{"formula": "MnTe2", "sg": "Cmce", "case": "-0.8% biaxial strain in the (001) plane", "xc": "LDA", "V/N [Å³/atom]": 22.9, "experiment": "unstrained MnTe2 (Pa-3): volume 27.89 Å³/atom (diffraction)"}